Calculations on the Pt-Al compound Pt5Al3 (Pbam) with GGA-PBE yield a net magnetic moment μ of 0.00 μB per atom.
Calculations on CrWCl6 (R3) with r2SCAN+U yield a V/N of 25.0 A^3/atom.
Calculations on spinel iron orthogermanate (double counting: following, kelvin: 600) with PBEsol+DMFT at 600 K yield a relative DMFT spectral weight of the magnetic ions at the poorer gap edge (taken as 0 for no gap or a gap set by a wide band) of 0.0 %.
Calculations on TlSbO3 (I213) with HSE06 hybrid DFT yield a calculated minimum direct band gap of 3.36 eV.
With r2SCAN meta-GGA, we obtain for BeIn2S4 (beryllium indium sulfide) (I-4) a hole effective mass in the heaviest direction of 1.19 m0, a hole density-of-states effective mass of 2.65 m0, a vertical energy spacing from the valence band edge to the next band below of 0.00 eV and a minimum energy spacing between the highest and second-highest valence bands near the band edge of 0.00 eV.
Calculations on Na3As-type sodium phosphide with r2SCAN meta-GGA yield a V/N of 23.1 A^3/atom. As measured, Na3P (P63/mmc) has a volume of 23.32 Å³/atom (165 K, diffraction).
With r2SCAN meta-GGA, we obtain for Li2Mn4CdP4 (lithium manganese cadmium phosphide) (Pm) a heat of formation of -0.61 eV atom⁻¹.
Calculations on calcium sulfate (P-6m2) with r2SCAN meta-GGA yield a density of 2.64 g/cc, a ΔE vs. competing phases of 574 meV atom⁻¹ and an atomisation energy per atom of 4.55 eV atom⁻¹. In the lab, CaSO4 (Cmcm) shows a cohesive energy of 2887.8 kJ/mol (298 K, standard enthalpy of atomisation). In the lab, CaSO4 (anhydrite, Cmcm) shows a density of 2.9 g/cm³ (specific gravity).